First-principles data

- ordered InAs0.5Sb0.5 (#156), at 4.5 GPa: B3PW91 calculated band gap E_g 0.00 eV [observed: InAs0.5Sb0.5 (alloy, zinc blende, F-43m): band gap = 0.11 eV (film, 5 K, magneto-infrared transmission)]